{"formula": "V3Mn2ReCo3Pt3", "sg": "P-1", "case": "-1.5% biaxial strain in the (100) plane", "xc": "r2SCAN meta-GGA", "remark": "doubtful", "D(E) averaged from about 0.4 eV below to about 0.4 eV above E_F [states/eV per atom]": 0.700, "degree of spin polarisation around E_F [%]": -35.97, "largest local magnetic moment (spin contribution) [μ_B]": 3.492, "elastic strain energy [meV/atom]": 7.387, "mean in-plane stress σ_∥ (positive = tensile) [GPa]": -6.078}
{"formula": "Mg2SnCdSe4", "sg": "C2/m", "xc": "MS1", "hole effective mass m_h* harmonically averaged over directions [m_0]": 0.470}
{"formula": "Rh6Pt", "sg": "C2/m", "case": "+1.6% uniaxial strain along [010]", "xc": "r2SCAN meta-GGA", "volume per atom [A^3/atom]": 14.0}
{"formula": "Li2RaSe4Si", "sg": "#121", "case": "same cell size and shape as Li2RaGeSe4", "xc": "sX-LDA", "calculated E_g (direct) [eV]": 2.493}
{"formula": "Fe4GaIr2Sn", "sg": "#115", "xc": "WC", "calculated band gap [eV]": 0.00}
{"formula": "C3H9ClSi", "sg": "#11", "xc": "rVV10", "volume per atom [A^3/atom]": 10.6, "observed": "volume 11.72 Å³/atom (157 K, diffraction)"}
{"formula": "MoS8W3", "sg": "#44", "case": "at a pressure of 8 GPa", "xc": "optB86b-vdW", "remark": "doubtful", "electron effective mass m* [m_0]": 0.45}
{"formula": "Cs2PtTe2", "sg": "#71", "xc": "OFR2", "calculated band gap [eV]": 1.00}